Simulation summary

Compound	Space group	System	Functional	Remark	Result	experiment
hexagonal Ti₂RhPtGa₂ intermetallic	P-6m2, No. 187	+2.4% equibiaxial strain in (0001)	LAK	-	density of electronic states g(E) within roughly 0.2 eV on either side of the Fermi level 0.483 states/eV per atom	-
tetragonal silver strontium arsenide (AgSrAs)	P4/nmm, No. 129	-	HSE	-	volume 24.7 A^3/atom	AgSrAs (P63/mmc): volume 24.55 Å³/atom (diffraction)
monoclinic magnesium cadmium mercury sulfide (MgCd₂HgS₄)	Pm, No. 6	-	r2SCAN+D4	without LO-TO splitting	ω_max(Γ) 344 cm⁻¹	-
PdSe2	P21/c	at 3 GPa	GGA-PBEsol	without LO-TO splitting	ω_max(Γ) 229 cm⁻¹	PdSe2 (orthorhombic puckered pentagonal layered, Pbca) at ambient pressure: highest zone-centre phonon 271.5 cm⁻¹ (300 K, Raman)
tetragonal Al₂WMo intermetallic	P4mm, No. 99	-	PET-MAD-S 1.6 (machine-learned potential)	-	frequency of the lowest Γ-point optical mode (negative values denote imaginary frequencies) 155.8 cm⁻¹	-
cubic SrMg₄Sc intermetallic	F-43m, No. 216	+2.4% strain along the [110] axis, no transverse cell relaxation	WC	-	density of electronic states g(E) within roughly 0.2 eV on either side of the Fermi level 0.881 states/eV per atom; elastic strain energy 3.272 meV/atom; uniaxial stress σ (positive in tension) 1.534 GPa	-
rhombohedral Ba₃V₂O₈ (barium orthovanadate)	R-3m, No. 166	-	r2SCAN+D3(BJ)-ATM+SOC	-	calculated smallest valence-to-conduction band gap at the same k-point 4.362 eV	band gap 3.57 eV (powder, UV-vis diffuse reflectance)
orthorhombic molybdenum lead antimonide (Mo₂Pb₃Sb)	Fmm2, No. 42	-	LDA	-	frequency of the lowest Γ-point optical mode (negative values denote imaginary frequencies) 12.34 cm⁻¹	-
hexagonal PtIr₂Cu₃ intermetallic	P-6m2, No. 187	+2.25% equibiaxial strain in (0001)	r²SCAN	doubtful	elastic strain energy 19.16 meV/atom	-
trigonal GaAlPBi	P3m1, No. 156	lattice parameters set to GaAlPSb values	HISS+SOC	doubtful: the gap is so narrow that the bands may be crossed or inverted	calculated energy band gap 0.09 eV	-
monoclinic indium copper sulfide (InCu₃S₂)	C2/m, No. 12	-	LDA	-	calculated energy band gap 0.21 eV	-
tetragonal magnesium beryllium zinc selenide (MgBe₂ZnSe₄)	P-42m, No. 111	-	PET-OMat-S (machine-learned potential)	-	GH 30.73 GPa; E_VRH 78.70 GPa; elastic constant C11 85.87 GPa; elastic constant C12 43.72 GPa; elastic constant C13 45.66 GPa; elastic constant C33 96.80 GPa	-
cubic NbCo₂Pt intermetallic	Fm-3m, No. 225	-	r²SCAN	-	ΔHf -0.21 eV/atom	-
trigonal MgIr₂Sn₂ intermetallic	P-3m1, No. 164	-1.5% equibiaxial strain in (11-20)	GGA-PBEsol	-	frequency of the lowest Γ-point optical mode (negative values denote imaginary frequencies) 73.68 cm⁻¹	-
tetragonal Ba₂VS₂Se₂	I4/mmm, No. 139	-	PET-OMat-S (machine-learned potential)	-	bulk modulus B 51 GPa	-
cubic Ir₃Co intermetallic	Pm-3m, No. 221	lattice parameters set to Ir₃Rh values	HSE	-	net spin moment 0.84 Bohr magnetons per atom	-